Compound, Symmetry, System, measured, Functional, Remark, Calculated energy gap [eV]
Ga2S2Te, I41md, "+1.5% biaxial strain in the (110) plane, other dimensions held", -, r2SCAN meta-GGA, -, 2.44
CdHgZnS3, P3m1, -, -, GGA-PBEsol, -, 0.44
BaFeTeO6, P312, -, -, r²SCAN+rVV10, "doubtful: the cells may be in different spin or electronic states, so their differences needn't come from the stated change", 0.00
Zr3PtRh2Zn3, P-62m, on the lattice of Zr3PtNi2Zn3, -, HSE06 hybrid DFT, -, 0.00
CuGaSn2O6, R3, -, -, HSEsol+SOC, doubtful, 0.58
Ba2ZrSnO6, Fm-3m, -, "BaZr0.5Sn0.5O3 (alloy, Pm-3m): band gap 4.2 eV (UV-vis diffuse reflectance at room temperature)", HSE06 hybrid DFT, -, 5.94
PbMgSSe, P-4m2, -, -, MGGAC, -, 1.29
Ge4S3Te, C2/m, -, -, HSE03, -, 0.38
B7NAs6, I-4m2, -, -, DD-RSH-CAM, -, 0.97
In3AlAs3Sb, Pm, -, -, WC, -, 0.00
RuAl5, P-3m1, -, -, r²SCAN+SOC, -, 0.00
AlPOTeSe2, P1, -, -, r²SCAN+D3(BJ), -, 1.66